DFT results

We ran LDA on YAlN2 (space group R3m) (remark: doubtful: it includes the strain energy of another functional's geometry) and found that its E_f is -1.5 eV atom⁻¹. We ran PBE on beta1-ZnNi(110) surface (slab thickness = 5.8 Å) and found that its electronic DOS in a window of about ±0.2 eV centered on the Fermi energy is 0.513 states/eV per atom. When Mo3TaN4(010) surface (space group C2/m, no. 12) (slab thickness = 4.3 Å) is calculated with PET-OMat-S (machine-learned potential), the surface energy is 2.3 J m-2. When Al2NiRh(110) surface (space group P4/mmm, no. 123) (slab thickness = 8.3 Å) is calculated with optB88-vdW (remark: doubtful: it includes the strain energy of another functional's geometry), the surface energy is 1.7 J m-2. We ran PBE on VNb2CN2(001) surface (space group I4/mmm, no. 139) (slab thickness = 20.0 Å) (remark: doubtful) and found that its surface energy is 0.4 J m-2. We ran PBEsol on NbTaN2(11-20) surface (space group P-6m2, no. 187) (slab thickness = 4.5 Å) and found that its electronic DOS in a window of about ±0.2 eV centered on the Fermi energy is 0.727 states/eV per atom. In the lab, CuCaO2 (P4/mmm) shows a = 3.853, c = 3.177 Å (powder). When CuCaO2 (space group P4/mmm, no. 123) is calculated with PBE, the cell parameter a is 3.876 Å and the lattice constant c is 3.201 Å. When WGeSi (space group I4mm) is calculated with PET-MAD-S 1.6 (machine-learned potential) (remark: without LO-TO splitting), the top zone-centre optical mode is 361 1/cm. When Cd substituting for Sb in Au5Sb (space group R32, no. 155) (1/4 substitution) is calculated with PBEsol, the energy of substitution is -0.8 eV. We ran PET-OMAD-S (machine-learned potential) on the (10-10) surface of SiNb2N3 (space group P-3m1) (9.9 Å film) and found that its surface energy is 1.4 J m-2. We ran r²SCAN on an ultrathin sheet of GaSe and found that its E_vac − E_VBM is 6.0 eV. We ran HSE06@PBE on an ultrathin sheet of SnGeS2 (space group P21/m, no. 11) (1-layer) and found that its E_vac − E_CBM is 3.6 eV. When InGaP2 (space group Pm, no. 6) is calculated with PBEsol, the mean separation ⟨d⟩ between indium and its 4 closest neighbors is 2.518 Å. We ran PBE on MoW3(010) surface (space group P21/m, no. 11) (slab thickness = 8.9 Å) (remark: doubtful: it includes the strain energy of another functional's geometry) and found that its surface energy is 3.2 J m-2. In the lab, Ni3Fe (Pm-3m) shows a volume of 11.14 Å³/atom (diffraction). When Ni3Fe (space group Pmmn) is calculated with SevenNet-l3i5 (machine-learned potential), the V/N is 11 Å³/atom. We ran r2SCAN+rVV10 on RuAs4(010) surface (space group P21/c, no. 14) (slab thickness = 7.6 Å) (remark: doubtful: it includes the strain energy of another functional's geometry) and found that its surface energy is 1.5 J m-2. When SnGeTe2(010) surface (space group Cm, no. 8) (slab thickness = 10.7 Å) is calculated with revPBE, the E_vac − E_CBM is 3.9 eV. When As substituting for Be in CoBe (space group Pm-3m, no. 221) (1/16 substitution) is calculated with LDA (remark: doubtful), the net spin magnetic moment per cell is 2.28 μ_B. When the neutral Cu interstitial in Ga5InPAs5 (space group P3m1, no. 156) (pure-element reservoirs, 36-atom supercell) is calculated with PBEsol (remark: doubtful), the formation energy is 1.6 eV. Experimentally, AuBr (P42/ncm) has a volume of 28.02 Å³/atom (diffraction). We ran PBE+D3(BJ) on AuBr (space group P42/ncm) and found that its V/N is 27 Å³/atom. When a neutral Sc vacancy in ScInO3 (space group R32, no. 155) (supercell of 40 atoms) is calculated with r²SCAN, the net spin magnetic moment per cell is 3 μ_B and the largest on-site spin moment is 0.512 μ_B. We ran PBEsol on a neutral Zn vacancy in MoSi2-type Ti2Zn (space group I4/mmm) (27-atom cell) and found that its electronic DOS in a window of about ±0.4 eV centered on the Fermi energy is 0.949 states/eV per atom. We ran MACE-MPA-0 (machine-learned potential) on CdNiCoGe (space group P4mm, no. 99) and found that its V/N is 14 Å³/atom. When the (110) surface of ScInN2 (space group P4/mmm) (6.8 Å film) is calculated with PET-MAD-S 1.6 (machine-learned potential), the surface energy is 1.1 J m-2. When an ultrathin sheet of Ga2In4Se5S (space group Cm, no. 8) (2 ML) is calculated with LDA, the electron effective mass m* is 0.15 m_0. We ran AM05 on InSc3GaYN6 (space group Cm, no. 8) and found that its ΔH_mix relative to Y2Sc3InN6 (Cm) and Ga2Sc3InN6 (Cm) is 8.626 meV/atom. When In2NSb(11-20) surface (space group R3m, no. 160) (slab thickness = 7.8 Å) is calculated with PET-OMat-S (machine-learned potential), the surface energy is 0.2 J m-2. We ran MEAM (force field) on L10 NiCu(110) surface (slab thickness = 5.2 Å) and found that its surface energy is 1.6 J m-2. We ran LDA on Al4TaTi (space group Amm2, no. 38) and found that its cell parameter a is 3.932 Å, its b is 3.866 Å, its lattice constant c is 12.06 Å, its theoretical density is 6.100 g/cm3, its average nearest-neighbor distance ⟨dNN⟩ is 2.684 Å and its smallest interatomic separation is 2.672 Å. We ran HSE06 on Zn2Li2AsP (space group P-4m2, no. 115) and found that its calculated band gap is 1.6 eV. When 3C-SiC (space group F-43m) is calculated with Tersoff (force field), the maximum zone-centre phonon frequency ω_max of the modelled cell is 973.6 1/cm and the ΔH_mix from the Fd-3m end members C and Si is -338.4 meV/atom. When As substituting for Sb in InSb-I (1/16 substitution) is calculated with PET-MAD-S 1.6 (machine-learned potential), the energy of substitution is -0.2 eV.